Computed values

Q: What does HSE06+D3(BJ) give for C8H6N2O2Se4 (#2) (+0.8% biaxial strain in the (100) plane) (remark: doubtful)?
A: The CBM effective mass is 0.77 m₀.

Task: estimate the r2SCAN-L result for zinc monoselenide (started as zinc blende).
Answer: mean atomic volume 22.9 Å³/atom
In experiments on it, the volume is 22.76 Å³/atom (diffraction).